DFT results

| Formula | Symmetry | Case | expt. | Theory | Result |
|---|---|---|---|---|---|
| hexagonal lanthanum(III) oxide | P6/mmm, no. 191 | (0001) plane strained biaxially by -1% | - | DFT (PBEsol) | E<sub>strained</sub> − E<sub>unstrained</sub> 2.614 meV/atom; half-trace of the in-plane stress tensor (compression negative) -1.718 GPa |
| eta2-CuAl | - | - | volume 14.03 Å³/atom (diffraction) | PET-OMat-S (machine-learned potential) | mean atomic volume 14.0 Å^3/atom |